Simulation summary

| Crystal | Symmetry | experiment | Method | Remark | Bulk over shear modulus | Longitudinal sound speed [km/s] | Transverse sound speed [km/s] | Mean sound speed [km/s] | Debye temperature [K] | Minimum lattice thermal conductivity [W/(m K)] |
|---|---|---|---|---|---|---|---|---|---|---|
| Rh₃CuIn₂ | P4/mmm, #123 | - | r²SCAN | metallic, and in good metals electrons carry most of the heat | 2.49 | 5.06 | 2.59 | 2.90 | 348 | 0.93 |
| HfOs₂ | P6₃/mmc, #194 | Debye temperature 318 K (polycrystal, calorimetric, low-temperature heat capacity) | r²SCAN | metallic, and in good metals electrons carry most of the heat | 2.97 | 4.73 | 2.28 | 2.56 | 300 | 0.80 |
| Pd2Au3Sn8 | P2/m | - | r²SCAN | metallic, and in good metals electrons carry most of the heat | 3.64 | 3.34 | 1.50 | 1.69 | 175 | 0.43 |
| SrLa₂SnO | P4/mmm, #123 | - | r2SCAN+rVV10 | metallic, and in good metals electrons carry most of the heat | 1.76 | 4.30 | 2.45 | 2.72 | 274 | 0.58 |
| ScTiCo₂ | P4/mmm, #123 | - | r²SCAN | metallic, and in good metals electrons carry most of the heat | 1.62 | 6.25 | 3.64 | 4.04 | 494 | 1.3 |
| rubidium hexatitanate | C2/m, #12 | - | r²SCAN | - | 2.13 | 7.23 | 3.88 | 4.33 | 549 | 1.5 |
| Y₂AsO | Pmmn, #59 | - | r²SCAN | metallic, and in good metals electrons carry most of the heat | 1.80 | 5.47 | 3.09 | 3.44 | 371 | 0.85 |
| Ba₂NiRuO₆ | Fm3̄m, #225 | - | r2SCAN+U | metallic, and in good metals electrons carry most of the heat | 2.02 | 5.90 | 3.22 | 3.59 | 456 | 1.2 |
| potassium germanide | I4₁/acd, #142 | - | r²SCAN | - | 1.61 | 3.30 | 1.93 | 2.14 | 202 | 0.40 |
| Zn2Mn(PO4)2 | P-1 | - | r2SCAN+U | - | 2.33 | 5.81 | 3.03 | 3.39 | 449 | 1.3 |
| Ba₃AgAl | P2₁/m, #11 | - | r²SCAN | metallic, and in good metals electrons carry most of the heat | 2.34 | 2.48 | 1.29 | 1.45 | 124 | 0.23 |
| ordered Mn₂Se₂.₅S₀.₅ | C2/m, #12 | - | r²SCAN | metallic, and in good metals electrons carry most of the heat | 1.93 | 4.03 | 2.23 | 2.49 | 268 | 0.62 |
| tunisite (NaCa₂Al₄(CO₃)₄(OH)₈Cl) | - | - | r2SCAN+rVV10 | - | 2.14 | 7.06 | 3.79 | 4.23 | 582 | 1.7 |
| ZnMoO4 | C2/c | - | r2SCAN+rVV10 | - | 1.80 | 4.62 | 2.61 | 2.90 | 381 | 1.1 |
| BaGa₂Te₄ | P4/nbm, #125 | - | r2SCAN+rVV10 | - | 1.71 | 2.93 | 1.68 | 1.86 | 170 | 0.33 |
| Sr2ScTaO6 | Fm-3m | - | r²SCAN | - | 1.62 | 7.03 | 4.09 | 4.54 | 571 | 1.5 |
| ordered Ba₀.₅Ca₀.₅Zn₅ | Pmmm, #47 | - | r²SCAN | metallic, and in good metals electrons carry most of the heat | 2.04 | 4.07 | 2.22 | 2.47 | 279 | 0.68 |
| LaIrPdP₂ | P4/nmm, #129 | - | r²SCAN | metallic, and in good metals electrons carry most of the heat | 2.21 | 5.16 | 2.74 | 3.07 | 351 | 0.88 |
| AgScSnS₃ | Cmcm, #63 | - | r²SCAN | - | 1.95 | 4.13 | 2.28 | 2.54 | 268 | 0.61 |
| Ni₇ZnSb₂ | I4/mmm, #139 | - | r²SCAN | metallic, and in good metals electrons carry most of the heat | 2.94 | 5.04 | 2.44 | 2.74 | 342 | 0.97 |
| BiMnSbO6 | P-31c | - | r2SCAN+U | - | 2.11 | 6.00 | 3.23 | 3.61 | 461 | 1.3 |
| Sr₃RhTiO₇ | I4mm, #107 | - | r²SCAN | metallic, and in good metals electrons carry most of the heat | 1.84 | 6.86 | 3.85 | 4.28 | 543 | 1.5 |
| DySBr | Pmmn | - | r2SCAN+rVV10 | - | 1.48 | 3.10 | 1.85 | 2.04 | 198 | 0.40 |
| LiNiPO4 | Cmcm | LiNiPO4 (Pnma): Debye temperature 645 K (single crystal, from elastic constants) | r2SCAN+U | - | 1.86 | 7.59 | 4.25 | 4.73 | 664 | 2.0 |